Ag2CdSiSSe3 [Cm, monoclinic], (001) in-plane biaxial strain of +2%
functional: TASK
theoretical direct band gap: 1.700 eV

Nb4InZnC2 [P-6m2, hexagonal]
functional: GGA-PBEsol
lowest Γ-point phonon frequency excluding acoustic modes (imaginary reported as negative): 68.71 cm⁻¹
basal-plane ρe-ph at 300 K: 28.80 micro-ohm cm
300 K lattice-scattering resistivity along c: 49.94 micro-ohm cm
electron-phonon coupling constant λ: 0.318
conduction-electron mean free path at 300 K: 6.589 nm

CsCuC2 [P4/mmm, tetragonal]
functional: LDA+SOC
remark: without LO-TO splitting
highest optical phonon frequency at Γ: 1983 cm⁻¹
experimental value: CsCuC2 (P42/mmc): highest zone-centre phonon = 1945 cm⁻¹ (powder, Raman)

Pd3CuAg2O6 [P2/m, monoclinic]
functional: r2SCAN meta-GGA
mean Cu-site bond distance (CN = 4): 1.919 Å

In3Ga2Al2Sb7 [R3m, rhombohedral]
functional: HSE06 hybrid DFT
theoretical direct band gap: 0.403 eV

silver thiophosphate [Pmn21, orthorhombic]
functional: r2SCAN meta-GGA
lowest Γ-point phonon frequency excluding acoustic modes (imaginary reported as negative): 23.69 cm⁻¹

BaGa2O4 [I41/a]
functional: HSE06 hybrid DFT
lowest Γ-point phonon frequency excluding acoustic modes (imaginary reported as negative): -83.94 cm⁻¹

Co2ZnGe2 [P-3m1, trigonal]
functional: SCAN
theoretical energy band gap: 0.0 eV

magnesium boron nitride [P4/mmm, tetragonal]
functional: DFT-LDA
remark: doubtful: the gap is so narrow that the bands may be inverted
hole effective mass mh* harmonically averaged over directions: 0.737 mₑ

NbSnS2Se2 [P-3m1, trigonal], (0001) biaxial strain, ε∥ = +2.4%, ε⊥ = 0
functional: rVV10
density of states within about 0.2 eV of the Fermi energy: 0.466 states/eV per atom
strain-induced change in total energy: 12.04 meV per atom
mean biaxial stress (tension positive): 3.285 GPa

LaLuO3 [Pnma], +2% biaxial strain in the (001) plane, other dimensions held
functional: r2SCAN meta-GGA
low-frequency dielectric constant: 36
experimental value: unstrained LaLuO3 (perovskite, Pnma): static permittivity = 22 (single crystal)

Ge6SiC [P3m1], -1.5% biaxial strain in the (0001) plane
functional: PET-OMAD-S (machine-learned potential)
lowest Γ-point phonon frequency excluding acoustic modes (imaginary reported as negative): 46.21 cm⁻¹

BiAs3S2Te4 [R3m], on the lattice of BiSb3S2Te4
functional: HISS
theoretical energy band gap: 0.7 eV

RbLiCdSe2 [I-4m2, tetragonal]
functional: DD-PBE0
theoretical energy band gap: 2.7 eV

Al2AsSb [P-4m2, tetragonal]
functional: DFT-LDA
theoretical direct band gap: 0.621 eV

LiBeP [F-43m, cubic]
functional: r2SCAN meta-GGA
hole effective mass mh* harmonically averaged over directions: 0.275 mₑ